Simulation summary

Calculations on anti-ThCr2Si2-type Ce₂BiO₂ with r²SCAN yield a ⟨V_Bader⟩(Ce) of 19.7 Å^3, a ⟨V_Bader⟩(Bi) of 43.8 Å^3 and a ⟨V_Bader⟩(O) of 13.1 Å^3.

With r²SCAN shifted to the HSE06 gap, we obtain for hexagonal Ba₅In₂Al₂IrO₁₃Cl (space group P6₃/mmc) a real part of the refractive index at 589 nm with the electric field perpendicular to c of 2.09 and a nc(589 nm) of 2.13.

Calculations on orthorhombic MnRh₄Zn₃ (space group Pmmm) with r²SCAN (remark: metallic, and in good metals electrons carry most of the heat) yield a Wiedemann–Franz estimate of the electron thermal conductivity in PBEsol at room temperature of 56 W/(m·K), a bulk/shear modulus ratio of 2.30, a longitudinal speed of sound of 5.43 km s⁻¹, a vt of 2.85 km s⁻¹, an average sound velocity of 3.18 km s⁻¹, a Debye temperature θD of 399 K and an amorphous limit of the lattice thermal conductivity of 1.1 W/(m·K).

With r²SCAN, we obtain for tetragonal La₄Pd₂O (space group I4/mmm) a principal component of the electric field gradient at the oxygen site of 3.14 ×10²¹ V/m², a ηQ(O) of 0.00, an absolute value of eQV_zz/h at the oxygen nucleus of 1.94 MHz and a highest-frequency O NQR line of 0.583 MHz.

With r²SCAN, we obtain for orthorhombic V₆Mn₅Ru (space group Immm) a ρ × λ (worst axis) of 15.8 ×10⁻¹⁶ Ω m² and a degree of transport spin polarisation of 58 %.

With r²SCAN, we obtain for orthorhombic Ca₅Mg₂Zn (space group Pbam) a ⟨V_Bader⟩(Ca) of 19.6 Å^3, a ⟨V_Bader⟩(Mg) of 54.8 Å^3 and a ⟨V_Bader⟩(Zn) of 52.0 Å^3.

With r²SCAN+SOC, we obtain for monoclinic Cu₂TeSe₃ (space group Cc) a bandgap (r2SCAN, SOC included) of 0.42 eV.

Calculations on K2NdTbSe4 (space group P2/m) with r²SCAN+rVV10 shifted to the HSE06 gap (remark: 4f levels left out) yield a calculated absorption edge offset above Eg of 0.63 eV, a photon energy hν at the 10 per micron onset of direct absorption of 3.41 eV, a direct optical absorption coefficient α at λ = 589 nm of 0.00 per μm and an ideal PCE at 0.5 μm absorber thickness (direct transitions only) of 2.5 %.

Calculations on CaMg2Au2Zn2 (space group R-3m) with r²SCAN yield a modulus of rigidity (G) of 26.3 GPa, an elastic modulus of 69.0 GPa, a Poisson ratio of 0.31, a density of 7.16 g/cm^3, a bulk modulus (K) of 55.7 GPa and an AU of 0.52.

With r²SCAN, we obtain for half-Heusler TiNiSn (space group F-43m) a mean atomic volume of 17.2 Å³/atom. In the lab, it shows a volume of 17.44 Å³/atom (diffraction).

Calculations on TlBr2F (space group C2/m) with r²SCAN+rVV10 (remark: elastically unstable) yield a stiffness coefficient c11 of 28.6 GPa, a stiffness coefficient c12 of 20.8 GPa, a stiffness coefficient c13 of 3.3 GPa, a stiffness coefficient c22 of 39.7 GPa, a stiffness coefficient c23 of 8.0 GPa and a stiffness coefficient c33 of 13.0 GPa.

Calculations on rhombohedral TlSn(SO₄)₂ (space group R3̄) with r²SCAN yield a 5p orbital population per Sn atom (occupied states) of 0.9, an occupied Sn 5p band centre relative to the VBM of -7.80 eV, a 3p orbital population per S atom (occupied states) of 1.2, an occupied S 3p band centre relative to the VBM of -8.31 eV, a 2p orbital population per O atom (occupied states) of 4.8 and an occupied O 2p band centre relative to the VBM of -5.10 eV.

Calculations on triclinic Sr₂FeTeO₆ (space group P1̄) with r²SCAN+U yield an incompressibility of 135 GPa.

With r²SCAN, we obtain for hexagonal Ba₃LaTc₂O₉ (space group P6₃/mmc) a Ba-5d N(EF) per eV per Ba atom of 0.060, a La-5d N(EF) per eV per La atom of 0.033, a La-4f N(EF) per eV per La atom of 0.051, a Tc-4d N(EF) per eV per Tc atom of 1.80 and an O-2p N(EF) per eV per O atom of 0.28.

Calculations on tetragonal Cu₃Sn (space group I4/mmm) with r²SCAN yield an imaginary part of the dielectric constant due to interband transitions at 3 eV of 7.6 and an imaginary part of the dielectric constant due to interband transitions at 5 eV of 7.6.

Calculations on Chevrel phase InMo₆Se₈ with r²SCAN (remark: metallic, and in good metals electrons carry most of the heat) yield a bulk/shear modulus ratio of 2.36, a longitudinal speed of sound of 2.96 km s⁻¹, a vt of 1.54 km s⁻¹, an average sound velocity of 1.72 km s⁻¹, a Debye temperature θD of 184 K and an amorphous limit of the lattice thermal conductivity of 0.43 W/(m·K).